DFT results

orthorhombic CuInSSe (Pmm2), -2.25% uniaxial strain along [100]; r²SCAN; calculated band gap: 0.2 eV; vs measured: unstrained CuInSSe (alloy, I-42d): band gap = 1.2 eV
trigonal In$_{2}$AlAs$_{3}$ (P$\bar{3}$m1); vdW-DF-cx; calculated band gap: 0.0 eV